Simulation summary

Compound & Symmetry & System & Functional & Remark & Result & lab value \\
\hline
HfZr$_{2}$NbO$_{8}$ & Pmm2 & - & PBE & - & volume 11.3 Å³ per atom & - \\
Ti$_{2}$CuAl & Cmmm & uniaxially strained by +1.2% along [100] & r2SCAN & - & density of states N(E) averaged over approximately E$_{F}$ ± 0.2 eV 0.951 states/eV per atom; mean Fermi velocity ⟨v$_{F}$⟩ 3.101 10⁵ m/s; strain energy per atom 0.733 meV/atom; uniaxial stress σ (positive in tension) 1.388 GPa & - \\
magnesite (MgCO$_{3}$) & - & ε$_{biax}$ = +1% in the (0001) plane & PBE & - & a-axis length 4.732 Å; unit-cell parameter c 15.06 Å; D$_{calc}$ 2.875 g/cm3; mean nearest-neighbor separation 1.467 Å; shortest bond length from C to its first coordination sphere 1.299 Å; maximum distance from C to its first-shell neighbors 1.299 Å & unstrained MgCO3 (R-3c): density 3.04 g/cm³ (298 K); unstrained MgCO3 (calcite type, R-3c): a = 4.635, c = 15.034 Å (300 K, hexagonal setting, energy-dispersive powder XRD) \\
YAl$_{2}$Cu$_{3}$O$_{6}$ & C2/m & - & LDA & doubtful & orientationally averaged effective hole mass (harmonic average) 2.743 m_0 & - \\
FeCoNi2 & C2/m & - & LAK & - & density of states N(E) averaged over approximately E$_{F}$ ± 0.2 eV 0.715 states/eV per atom; mean Fermi velocity ⟨v$_{F}$⟩ 4.036 10⁵ m/s; DOS spin polarization near E$_{F}$ -66.12 %; max. atomic spin moment m$_{s}$ 2.912 μB & - \\
Hf$_{2}$TiSe$_{6}$ & P$\bar{3}$m1 & +2.4% biaxial strain parallel to (11$\bar{2}$0), zero out-of-plane strain & PBEsol & doubtful & density of states N(E) averaged over approximately E$_{F}$ ± 0.2 eV 0.128 states/eV per atom & - \\
In5P2As2Sb & I-4m2 & - & PBEsol & - & a-axis length 4.311 Å; unit-cell parameter c 30.40 Å; D$_{calc}$ 5.334 g/cm3; mean nearest-neighbor separation 2.615 Å & - \\
InScZnO$_{4}$ & R3m & - & MACE-MPA-0+D3(BJ) (machine-learned potential) & - & Hill shear modulus 49.05 GPa; VRH Young's modulus 131.7 GPa; C11 225.1 GPa; C12 138.8 GPa; C13 83.67 GPa; C33 201.8 GPa & - \\